DFT results

## Ga6AsN5 (space group P31m), -0.8% biaxial strain in the (0001) plane
HSE06@PBE results
theoretical Eg (direct): 1.843 eV

## GeHf₂O₈Zr (space group Pmm2)
PBEsol results
theoretical Eg (direct): 1.055 eV

## Al4Sb3As (space group P-43m)
PBE results
theoretical Eg (direct): 0.880 eV

## tetragonal Cl₆K₂Sn
HSE06@PBE results
theoretical Eg (direct): 4.066 eV

## ClO₄PSn₂ (space group Ama2), -1.6% (001) biaxial strain
PBEsol results
theoretical Eg (direct): 2.376 eV

## rock-salt ClCs (space group Fm3̄m), in the unit cell of CsBr
PBE0@PBE results
theoretical Eg (direct): 6.708 eV
measured: unstrained ClCs (ClCs type, Pm-3m): band gap = 8.3 eV (mostly low-temperature values)

## Al3PAs2 (space group P3m1), on the lattice of Ga3PAs2
WC results
theoretical Eg (direct): 2.056 eV

## Ga₃InO₆ (space group Cm)
LDA results
theoretical Eg (direct): 1.879 eV
measured: In0.5Ga1.5O3 (alloy, monoclinic beta-Ga2O3 type (dominant), C2/m): band gap = 4.55 eV (film)

## BiSb₃Te₆, ultrathin sheet
PBE results
theoretical Eg (direct): 0.682 eV

## orthorhombic tridymite (O₂Si) (space group C222₁), uniaxially strained by +2.4% along [100], zero transverse strain
HSE06@PBE results
theoretical Eg (direct): 7.304 eV
measured: unstrained O2Si (P42/mnm): optical gap = 8.75 eV (single crystal, 290 K, optical absorption threshold)

## B6O (space group R-3m), -1.6% uniaxial strain along [1-100]
HSE06@PBE results
theoretical Eg (direct): 2.852 eV

## GeO₈SiTi₂ (space group Imm2)
PBEsol results
theoretical Eg (direct): 1.414 eV

## wurtzite CdO (space group P6₃mc), +1% (0001) biaxial strain
PBE0 results
theoretical Eg (direct): 1.804 eV
measured: unstrained CdO (rock salt, Fm-3m): smallest direct gap = 2.3 eV

## AgInO₈W₂ (space group P2)
LDA results
theoretical Eg (direct): 1.296 eV
measured: AgInO8W2 (P2/c): band gap = 3.12 eV (nanostructure, UV-vis diffuse reflectance)

## CdZnS2 (space group P3m1), on the lattice of CdZnSe2
PBE0 results
theoretical Eg (direct): 2.586 eV

## Li2SbVO6 (space group R-3)
PBEsol results
theoretical Eg (direct): 2.004 eV